{"formula": "TaSnSe2", "sg": "P-6m2", "xc": "HSE06", "average DOS within approximately ±0.2 eV of the Fermi level [states/eV per atom]": 0.308, "mean carrier speed at the Fermi energy [10⁵ m/s]": 5.722, "Voigt–Reuss–Hill shear modulus [GPa]": 27.34, "E_VRH [GPa]": 72.38, "second-order elastic constant C11 [GPa]": 143.1, "second-order elastic constant C12 [GPa]": 45.29}
{"formula": "CGe3Si4", "sg": "Amm2, No. 38", "case": "at 6 GPa", "xc": "AM05", "average DOS within approximately ±0.2 eV of the Fermi level [states/eV per atom]": 0.080}
{"formula": "HfTiRu2", "sg": "Fm-3m", "xc": "PBEsol+SOC", "average DOS within approximately ±0.2 eV of the Fermi level [states/eV per atom]": 0.221}
{"formula": "H2PtZr2", "sg": "I4/mmm, No. 139", "xc": "LDA", "average DOS within approximately ±0.2 eV of the Fermi level [states/eV per atom]": 0.710}
{"formula": "MnCo3Ga4", "sg": "P4/mmm", "case": "+2% uniaxial strain along [001]", "xc": "PBEsol", "average DOS within approximately ±0.2 eV of the Fermi level [states/eV per atom]": 0.419, "spin polarization ratio near the Fermi energy [%]": -6.65, "largest local magnetic moment (spin contribution) [μ_B]": 2.426, "ΔE vs. the undeformed cell [meV per atom]": 1.050, "axial stress under uniaxial loading (tensile positive) [GPa]": 1.571}
{"formula": "ZrCoZn", "sg": "Cmcm", "case": "-1.6% uniaxial strain along [001]", "xc": "PBEsol", "average DOS within approximately ±0.2 eV of the Fermi level [states/eV per atom]": 0.592, "ΔE vs. the undeformed cell [meV per atom]": 1.909, "axial stress under uniaxial loading (tensile positive) [GPa]": -2.612}
{"formula": "ScGeSbTe4", "sg": "R3m", "case": "-1.5% biaxial strain in the (0001) plane", "xc": "LDA", "average DOS within approximately ±0.2 eV of the Fermi level [states/eV per atom]": 0.137, "ΔE vs. the undeformed cell [meV per atom]": 3.340, "mean biaxial stress (tension positive) [GPa]": -1.238}
{"formula": "AuCuTi4", "sg": "P4/mmm, No. 123", "xc": "WC", "average DOS within approximately ±0.2 eV of the Fermi level [states/eV per atom]": 0.611}
{"formula": "Au3Si", "sg": "Pm-3m, No. 221", "xc": "r2SCAN", "average DOS within approximately ±0.2 eV of the Fermi level [states/eV per atom]": 0.340, "mean carrier speed at the Fermi energy [10⁵ m/s]": 8.807, "unscreened plasma energy averaged over polarisation directions [eV]": 6.776, "mean ρ_0 × λ over crystal directions [10⁻¹⁶ Ω m²]": 10.33}
{"formula": "AlCuO6Sn2", "sg": "R3, No. 146", "xc": "PBEsol", "remark": "doubtful: the average over energy may be far from the value at the Fermi level itself, and can even change the other way", "average DOS within approximately ±0.2 eV of the Fermi level [states/eV per atom]": 0.695}
{"formula": "GeLuS", "sg": "P4/nmm, No. 129", "xc": "LDA (VWN)", "average DOS within approximately ±0.2 eV of the Fermi level [states/eV per atom]": 0.305}
{"formula": "CdCuMgSe4Zn", "sg": "I-4, No. 82", "case": "at 2 GPa", "xc": "PBEsol", "average DOS within approximately ±0.2 eV of the Fermi level [states/eV per atom]": 0.604}
{"formula": "SrSn2", "sg": "I41/amd", "xc": "LDA", "average DOS within approximately ±0.2 eV of the Fermi level [states/eV per atom]": 0.434}
{"formula": "CuMgO5Zn3", "sg": "Imm2, No. 44", "xc": "LDA", "average DOS within approximately ±0.2 eV of the Fermi level [states/eV per atom]": 0.311, "spin polarization ratio near the Fermi energy [%]": -57.97, "largest local magnetic moment (spin contribution) [μ_B]": 0.540}
{"formula": "Cu3HfS4", "sg": "I-42m, No. 121", "xc": "r2SCAN", "average DOS within approximately ±0.2 eV of the Fermi level [states/eV per atom]": 1.070}
{"formula": "C15 LaPt2", "sg": "Fd-3m, No. 227", "xc": "r2SCAN", "average DOS within approximately ±0.2 eV of the Fermi level [states/eV per atom]": 0.377}
{"formula": "Ba2PdRh", "sg": "R3m, No. 160", "case": "+2.25% uniaxial strain along [1-100]", "xc": "HISS+SOC", "average DOS within approximately ±0.2 eV of the Fermi level [states/eV per atom]": 0.541, "mean carrier speed at the Fermi energy [10⁵ m/s]": 3.397, "ΔE vs. the undeformed cell [meV per atom]": 2.153, "axial stress under uniaxial loading (tensile positive) [GPa]": 0.772}
{"formula": "Ti2SiN", "sg": "R-3m", "xc": "PBEsol", "average DOS within approximately ±0.2 eV of the Fermi level [states/eV per atom]": 0.647, "mean carrier speed at the Fermi energy [10⁵ m/s]": 4.146, "Voigt–Reuss–Hill shear modulus [GPa]": 52.57, "E_VRH [GPa]": 144.0, "second-order elastic constant C11 [GPa]": 268.7, "second-order elastic constant C12 [GPa]": 138.9}
{"formula": "MnNbPt2", "sg": "I4/mmm, No. 139", "xc": "HSE06", "remark": "not the ground state", "average DOS within approximately ±0.2 eV of the Fermi level [states/eV per atom]": 0.356, "spin polarization ratio near the Fermi energy [%]": -33.43, "largest local magnetic moment (spin contribution) [μ_B]": 4.207}
{"formula": "BaPt2Zn2", "sg": "I4/mmm, No. 139", "case": "+2.25% shear strain between [100] and [001]", "xc": "HISS", "average DOS within approximately ±0.2 eV of the Fermi level [states/eV per atom]": 0.251, "ΔE vs. the undeformed cell [meV per atom]": 1.319, "τ [GPa]": 0.875}
{"formula": "BaGeMn", "sg": "P4/nmm, No. 129", "case": "-3% biaxial strain in the (100) plane, other dimensions held", "xc": "TM", "average DOS within approximately ±0.2 eV of the Fermi level [states/eV per atom]": 0.920, "spin polarization ratio near the Fermi energy [%]": -32.03, "largest local magnetic moment (spin contribution) [μ_B]": 3.590, "lab value": "unstrained BaGeMn (P4/nmm): ordered moment 3.7 μB (powder, for Mn, neutron diffraction)"}
{"formula": "CoCuAl", "sg": "I4mm", "case": "-3.6% uniaxial strain along [110], other dimensions held", "xc": "r2SCAN", "average DOS within approximately ±0.2 eV of the Fermi level [states/eV per atom]": 0.431, "mean carrier speed at the Fermi energy [10⁵ m/s]": 4.364, "unscreened plasma energy averaged over polarisation directions [eV]": 4.685, "mean ρ_0 × λ over crystal directions [10⁻¹⁶ Ω m²]": 11.22, "ΔE vs. the undeformed cell [meV per atom]": 16.57, "axial stress under uniaxial loading (tensile positive) [GPa]": -13.25}
{"formula": "Pd7Ti", "sg": "I4/mmm, No. 139", "case": "-1.2% biaxial strain in the (100) plane", "xc": "PBEsol", "average DOS within approximately ±0.2 eV of the Fermi level [states/eV per atom]": 0.875, "ΔE vs. the undeformed cell [meV per atom]": 2.739, "mean biaxial stress (tension positive) [GPa]": -2.473}
{"formula": "L12 CrPd3", "sg": "Pm-3m", "xc": "SCAN+rVV10", "remark": "not the ground state", "average DOS within approximately ±0.2 eV of the Fermi level [states/eV per atom]": 1.327, "mean carrier speed at the Fermi energy [10⁵ m/s]": 2.808, "spin polarization ratio near the Fermi energy [%]": 44.71, "largest local magnetic moment (spin contribution) [μ_B]": 3.345}
{"formula": "NZr3", "sg": "R-3c, No. 167", "xc": "r2SCAN", "average DOS within approximately ±0.2 eV of the Fermi level [states/eV per atom]": 0.758}
{"formula": "Al3Ru", "sg": "C2/c, No. 15", "xc": "HSE06", "average DOS within approximately ±0.2 eV of the Fermi level [states/eV per atom]": 0.493}
{"formula": "GaTiW6", "sg": "Amm2, No. 38", "xc": "HSE06", "remark": "doubtful: the average over energy may be far from the value at the Fermi level itself, and can even change the other way", "average DOS within approximately ±0.2 eV of the Fermi level [states/eV per atom]": 0.484}
{"formula": "GaGeMn", "sg": "P4/nmm, No. 129", "case": "-2.4% biaxial strain in the (100) plane", "xc": "HISS", "average DOS within approximately ±0.2 eV of the Fermi level [states/eV per atom]": 0.215, "spin polarization ratio near the Fermi energy [%]": 0.19, "largest local magnetic moment (spin contribution) [μ_B]": 4.099, "lab value": "unstrained GaGeMn (Cu2Sb type, P4/nmm): ordered moment 1.66 μB (for Mn, M(I) site)"}
{"formula": "C3GeSi4", "sg": "P-43m, No. 215", "case": "+1% biaxial strain in the (001) plane", "xc": "LDA", "average DOS within approximately ±0.2 eV of the Fermi level [states/eV per atom]": 0.137, "ΔE vs. the undeformed cell [meV per atom]": 2.007, "mean biaxial stress (tension positive) [GPa]": 2.962}
{"formula": "In3Al2N2As3", "sg": "R3m", "case": "on the lattice of In3Al2N2P3", "xc": "r2SCAN", "average DOS within approximately ±0.2 eV of the Fermi level [states/eV per atom]": 0.062}
{"formula": "B2CoNi", "sg": "Amm2, No. 38", "xc": "PBEsol", "average DOS within approximately ±0.2 eV of the Fermi level [states/eV per atom]": 0.512, "mean carrier speed at the Fermi energy [10⁵ m/s]": 3.295, "Voigt–Reuss–Hill shear modulus [GPa]": 139.2, "E_VRH [GPa]": 362.3, "unscreened plasma energy averaged over polarisation directions [eV]": 4.888, "mean ρ_0 × λ over crystal directions [10⁻¹⁶ Ω m²]": 7.897}
{"formula": "N3Ti2Y", "sg": "I4/mmm, No. 139", "xc": "rMS-RPBEl", "average DOS within approximately ±0.2 eV of the Fermi level [states/eV per atom]": 0.402}